{"compound": "wurtzite Si0.5Ge0.5", "system": "(10-10) facet, 13.6 Å thick hydrogen-passivated film", "method": "HSE06@PBE", "remark": "doubtful: the k-mesh, or the interpolation on it, may be too coarse", "calculated E_g (direct) [eV]": 1.336}
{"compound": "tetragonal LiAlO2", "space_group": "P41212", "system": "(001) facet, 6.3 Å slab", "method": "LAK", "calculated E_g (direct) [eV]": 4.362}
{"compound": "rhombohedral ordered Cd0.5Hg0.5S0.5Te0.5", "space_group": "R3m", "system": "(11-20) facet, 6.5 Å slab", "method": "DFT (PBEsol)", "calculated E_g (direct) [eV]": 0.994}
{"compound": "pyrite-type ZnSe2", "space_group": "Pa-3", "method": "HSE06@PBE", "calculated E_g (direct) [eV]": 1.879}
{"compound": "PdF2-type MgF2", "system": "(001) facet, 4.9 Å slab", "method": "DFT (PBEsol)", "calculated E_g (direct) [eV]": 5.820, "observed": "bulk MgF2 (P42/mnm): band gap = 12.0 eV"}
{"compound": "trigonal K2GeF6", "space_group": "P-3m1", "system": "(10-10) facet, 9.7 Å slab", "method": "HSE06@PBE", "calculated E_g (direct) [eV]": 8.333}
{"compound": "monoclinic ordered In0.75Ga0.25P", "space_group": "Cm", "system": "(010) facet, 6.1 Å slab", "method": "r2SCAN meta-GGA", "calculated E_g (direct) [eV]": 1.080, "observed": "In0.75Ga0.25P (P63mc): band gap = 1.6 eV (nanostructure, 10 K, photoluminescence assigned to band-to-band emission)"}
{"compound": "wurtzite AlN", "space_group": "P63mc", "system": "(11-20) facet, 9.4 Å slab", "method": "vdW-DF-C09", "calculated E_g (direct) [eV]": 2.952, "observed": "bulk AlN (adamantine, P63mc): band gap = 6.2 eV (300 K)"}